Benchmark for BaCu2Ge2O7 (Pnma)

### Volume
| source | value | notes |
|---|---|---|
| r²SCAN+U | 13.91 Å³/atom | calculated |
| r²SCAN | 13.89 Å³/atom | calculated |
| expt. | 13.83 Å³/atom | diffraction |